DFT results

Formula  Symmetry  Case  Theory  Remark  Result  experiment
Cd5Zn3S8  Cm  -  Stillinger-Weber (force field)  without LO-TO splitting  highest zone-center phonon 439 cm-1  -
Hg3Zn2CdS3Se3  P31m  -  PET-OMAD-S (machine-learned potential)  -  lowest optical phonon at the zone centre (negative if imaginary) 31.55 cm⁻¹  -
NaLiNbO2  P3m1  -  MACE-MPA-0 (machine-learned potential)  -  elastic constant C44 11.45 GPa  -
LaNbO4  P2/c  -  DFT-PBEsol  -  volume 13.5 Å³/atom  LaNbO4 (C2/c): volume 13.95 Å³/atom (diffraction)
Ba3ZrTi2O9  P4/mmm  -3% biaxial strain in the (100) plane  DFT-PBEsol  -  mean in-plane stress, positive in tension -12.74 GPa  -
LiAs  P4/mmm  -  LAK  -  density of states within about 0.2 eV of the Fermi level 0.222 states/eV per atom; Drude plasma energy (mean over directions) 9.191 eV; Drude plasma energy (in the basal plane) 10.90 eV; Drude plasma energy (along c) 3.998 eV; resistivity times mean free path, ρλ (mean over directions) 9.270 10⁻¹⁶ Ω m²; resistivity times mean free path, ρλ (in the basal plane) 6.884 10⁻¹⁶ Ω m²  -
PtNi3Si4  Pm  (001) plane strained biaxially by +1.5%, remaining dimensions unchanged  DFT-r2SCAN  -  density of states within about 0.2 eV of the Fermi level 0.261 states/eV per atom; energy relative to the unstrained cell 7.198 meV/atom; mean in-plane stress, positive in tension 6.002 GPa  -
VTaC2  P-6  at 15 GPa  DFT-PBEsol  doubtful: the average over energy may be far from the value at the Fermi level itself, and can even change the other way  density of states within about 0.4 eV of the Fermi level 0.446 states/eV per atom  -
MnRhCd2  Fm-3m  at 3 GPa  PET-OMat-S (machine-learned potential)  -  volume 16.8 Å³/atom  -
Ti5S8  C2/m  biaxially strained by -1.2% in the (001) plane  GFN1-xTB (tight binding)  doubtful: it relaxed to a cell whose proportions differ from the given one's by over 8%  volume 17.4 Å³/atom  -
MoWS4  P-6m2  biaxially strained by -2% in the (0001) plane  PBE0@PBE  -  theoretical smallest direct gap 3.208 eV  unstrained MoWS4 (alloy, P63/mmc): smallest direct gap 1.85 eV (photoluminescence)
SbNbO4  Cmmm  -  SevenNet-l3i5 (machine-learned potential)  -  formation energy -1.88 eV/atom  -
LaB2C2  P4/mbm  +1.5% uniaxial strain along [110]  vdW-DF-cx  -  theoretical band gap 0.00 eV  -
PdAu7  Cmmm  uniaxial strain ∥ [100]: -3%, transverse dimensions constant  EAM (force field)  -  energy relative to the unstrained cell 11.70 meV/atom; uniaxial stress, positive in tension -7.919 GPa  -
LuYNi4Si4  C2/m  +1.5% biaxial strain in the (001) plane  DFT-PBEsol  -  longest distance from Si to its first shell of neighbours 2.407 Å; strain normal to the (001) plane -1.081 %  -
Cd2Bi2Te5  P-3m1  -  DFT (LDA)  doubtful: it includes the strain energy of another functional's geometry  formation energy -0.13 eV/atom  -
Sn4SSe7  Pm  -  DFT (LDA)  doubtful: it includes the strain energy of another functional's geometry  formation energy -0.21 eV/atom  -
beta-LiAl  Fd-3m  -1.5% biaxial strain in the (001) plane  DFT-PBEsol  without LO-TO splitting  highest zone-center phonon 378 cm-1  -
Na2Se  P63/mmc  at 0.5 GPa  WC  -  theoretical smallest direct gap 1.080 eV  -
LaAl7N8  P4/mmm  keeping the InAl7N8 lattice  vdW-DF-C09  -  density of states within about 0.4 eV of the Fermi level 0.077 states/eV per atom  -
In2Ga2SSe3  P3m1  at 0.5 GPa  r2SCAN+D3(BJ)  -  lattice constant a 3.827 Å; lattice constant c 16.21 Å; density 5.151 g/cm³; mean distance to the nearest neighbour 2.514 Å; shortest distance from Se to its first shell of neighbours 2.475 Å; longest distance from Se to its first shell of neighbours 2.600 Å  -
Li8PbO6  R-3  biaxially strained by -3% in the (11-20) plane  DFT-PBEsol  -  electron effective mass 0.72 m_e  -
GaAlBN3  P3m1  at 12 GPa  LAK  -  hole mass (harmonic mean over directions) 0.613 m_e  -
OsRu3As8  C2/m  -  DFT-PBEsol  -  theoretical smallest direct gap 0.672 eV  -